Within HSEsol, Al1 B1 N2 (P3m1, trigonal) (under +2.25% shear between [11-20] and [1-100]) is found to have a calculated direct gap E_g,dir of 6.389 eV. Ba1 O6 Sb2 (C2/m, monoclinic) was studied in r2SCAN, where its Γ-point frequency of the computational cell's topmost phonon branch equals 780.0 cm⁻¹. Within PBEsol+U, ZnCN2 (R-3m) (-0.8% biaxial strain in the (11-20) plane) is found to have a volume of 10 A^3/atom. As measured, unstrained ZnCN2 (I-42d) has a volume of 13.16 Å³/atom (293 K, diffraction). Al2 Se2 Te1 (I4_1md, tetragonal) (under uniaxial strain of -1.5% in the [100] direction) was studied in PBEsol, where its static ε_r equals 9. Within RPA@r2SCAN, Li1 Sc1 Se2 (P-3m1, trigonal) is found to have an enthalpy of formation of -1.8 eV atom⁻¹. Ta5Pd (Cmmm) was studied in r2SCAN, where its volume equals 17 A^3/atom. N1 O3 Tl1 (R3m, rhombohedral) (same cell size and shape as KNO3) was studied in optB86b-vdW (remark: doubtful: it relaxed to a cell whose proportions differ from the given one's by over 8%), where its calculated direct gap E_g,dir equals 2.906 eV. La1 P1 S1 Sr1 (R3m, rhombohedral) was studied in HSE06, where its enthalpy of formation equals -2.0 eV atom⁻¹. Within r2SCAN+SOC, Ti2ZnGe3 (Amm2) (+2% biaxial strain in the (100) plane) is found to have a volume of 16 A^3/atom. Within r2SCAN, Au1 Cs1 Se2 Zn1 (Cmme, orthorhombic) (under +1.12% shear between [001] and [100]) (remark: without LO-TO splitting) is found to have a highest Γ-point phonon frequency of 227 cm⁻¹. Within r2SCAN, Zr2PtPd (Cmmm) (on the lattice of Ti2PtPd) is found to have a mean nearest-neighbour distance of 2.770 Å and an average distance from the Zr site to its 12 nearest neighbors of 2.786 Å. Pd3 Si2 (R-3m, rhombohedral) (+2.4% (0001) biaxial strain) was studied in MACE-MPA-0 (machine-learned potential), where its volume equals 15 A^3/atom. Ga1 N3 Sc2 (P-3m1, trigonal) (+1% biaxial strain in (0001), no Poisson relaxation) was studied in PBEsol, where its E_strained − E_unstrained equals 3.292 meV/atom and its mean in-plane stress (negative in compression) equals 5.323 GPa. In1 Ir1 O4 (I4_1md, tetragonal) was studied in PBEsol, where its enthalpy of formation equals -1.1 eV atom⁻¹. Al2 Pt1 Sr1 Zn1 (I4mm, tetragonal) was studied in vdW-DF-C09, where its volume equals 20 A^3/atom. Nb2Fe3Sn2 (R3m) was studied in PBEsol (remark: without LO-TO splitting), where its highest Γ-point phonon frequency equals 288 cm⁻¹.